First-principles data

A15 V3Sn (space group Pm-3n) by vdW-DF2 → average volume per atom 16.1 Å³ per atom; vs measured: volume 15.35 Å³/atom (diffraction)
olivine-type Mg<sub>2</sub>GeSe<sub>4</sub> by HSE06 hybrid DFT → average volume per atom 24.0 Å³ per atom
NaCl-type SrSe by vdW-DF-cx → average volume per atom 30.1 Å³ per atom; vs measured: volume 30.23 Å³/atom (diffraction)
Na<sub>2</sub>WO<sub>4</sub> (space group Fd-3m) by r²SCANh → average volume per atom 13.3 Å³ per atom; vs measured: volume 13.59 Å³/atom (298 K, diffraction)
rocksalt NaBr by r2SCAN meta-GGA → average volume per atom 26.4 Å³ per atom; vs measured: volume 26.65 Å³/atom (305 K, diffraction)
AuI (space group P4<sub>2</sub>/ncm) by r²SCANh → average volume per atom 35.2 Å³ per atom; vs measured: volume 32.48 Å³/atom (diffraction)
AuCu3-type LuPt<sub>3</sub> by DFT (PBEsol) → average volume per atom 16.3 Å³ per atom; vs measured: volume 16.33 Å³/atom (diffraction)
Pd3Pb (space group Pm-3m) by vdW-DF-cx → average volume per atom 16.6 Å³ per atom; vs measured: volume 16.16 Å³/atom (diffraction)
calcite-type VBO<sub>3</sub> (space group R-3c) by DFT-LDA → average volume per atom 8.5 Å³ per atom; vs measured: volume 8.64 Å³/atom (diffraction)
Hg3AsS4Br (space group P63mc) by RPBE (remark: it relaxed far from the starting structure) → average volume per atom 37.3 Å³ per atom
Cr3B4 (space group Immm) by BEEF-vdW → average volume per atom 8.0 Å³ per atom; vs measured: volume 8.20 Å³/atom (diffraction)
La<sub>2</sub>Zr<sub>2</sub>O<sub>7</sub> (space group Fd-3m) by r²SCANh → average volume per atom 14.3 Å³ per atom; vs measured: volume 14.26 Å³/atom (diffraction)
NH<sub>4</sub>Cl phase III by MS2 → average volume per atom 9.4 Å³ per atom
Na<sub>2</sub>CdGe<sub>2</sub>S<sub>6</sub> (space group Cc) by rVV10 → average volume per atom 24.4 Å³ per atom; vs measured: volume 23.93 Å³/atom (293 K, diffraction)
scheelite LiLuF<sub>4</sub> by BEEF-vdW → average volume per atom 12.2 Å³ per atom
orthorhombic perovskite ScAlO<sub>3</sub> by optB86b-vdW → average volume per atom 9.4 Å³ per atom; vs measured: volume 9.30 Å³/atom (293 K, diffraction)
La<sub>5</sub>Si<sub>3</sub> (space group I4/mcm) by revTPSS → average volume per atom 27.2 Å³ per atom; vs measured: volume 28.05 Å³/atom (diffraction)
Ti<sub>3</sub>O<sub>5</sub>(OH)<sub>2</sub> (space group C2/m) by BEEF-vdW → average volume per atom 12.3 Å³ per atom; vs measured: volume 11.31 Å³/atom (300 K, diffraction)
CeWO<sub>4</sub>Cl (space group Pc) by DFT-LDA → average volume per atom 14.7 Å³ per atom; vs measured: volume 15.78 Å³/atom (298 K, diffraction)
EuSe2 (space group I4/mcm) by r²SCAN0 → average volume per atom 27.0 Å³ per atom
CoP<sub>2</sub> (space group P2<sub>1</sub>/c) by HSEsol → average volume per atom 12.4 Å³ per atom
inverse Heusler Fe<sub>2</sub>CoGa by DFT (PBE) → average volume per atom 11.8 Å³ per atom; vs measured: Fe2CoGa (Fm-3m): volume 11.99 Å³/atom (diffraction)
EuO (space group Fm-3m) by revPBE → average volume per atom 16.7 Å³ per atom; vs measured: volume 17.01 Å³/atom (diffraction)
hexagonal perovskite Ba<sub>5</sub>Ta<sub>4</sub>O<sub>15</sub> by DFT-LDA → average volume per atom 13.7 Å³ per atom; vs measured: volume 14.29 Å³/atom (298 K, diffraction)
K<sub>2</sub>ZnSn<sub>2</sub>Se<sub>6</sub> (space group P4/ncc) by HSE06 hybrid DFT → average volume per atom 31.7 Å³ per atom; vs measured: volume 29.55 Å³/atom (293 K, diffraction)
celestine (SrSO<sub>4</sub>) by RPBE → average volume per atom 14.2 Å³ per atom; vs measured: volume 12.78 Å³/atom (diffraction)
InTe-II by PBE+D3 → average volume per atom 29.6 Å³ per atom; vs measured: volume 29.22 Å³/atom (diffraction)
Na<sub>2</sub>ZnSn<sub>2</sub>S<sub>6</sub> (space group Fdd2) by BEEF-vdW → average volume per atom 26.8 Å³ per atom; vs measured: volume 25.28 Å³/atom (293 K, diffraction)
Cd4As2Br3 (space group Pa-3) by HSE06+D3 → average volume per atom 27.4 Å³ per atom; vs measured: volume 27.95 Å³/atom (150 K, diffraction)
orthoferrite YbFeO<sub>3</sub> (space group Pnma) by r2SCAN meta-GGA → average volume per atom 10.9 Å³ per atom; vs measured: volume 11.01 Å³/atom (diffraction)
Heusler Rh<sub>2</sub>MnSn by HSEsol → average volume per atom 14.9 Å³ per atom; vs measured: volume 15.20 Å³/atom (diffraction)
C14 GdRu<sub>2</sub> by r²SCANh → average volume per atom 17.9 Å³ per atom